Formula & Symmetry & Method & Density of states within about 0.2 eV of the Fermi level [states/eV per atom] & Mean Fermi velocity [10⁵ m/s] & Shear modulus (Hill average) [GPa] & Young's modulus (Hill average) [GPa] & Elastic constant C11 [GPa] & Elastic constant C12 [GPa] & experimental value \\
\hline
Mo & Im-3m & r2SCAN & 0.567 & 8.277 & 124.0 & 323.1 & 489.6 & 165.5 & shear modulus 119.49 GPa (298 K), Young's modulus 320 GPa (bcc), C11 460 GPa (bcc), C12 161.6 GPa (298 K, ultrasonic pulse superposition) \\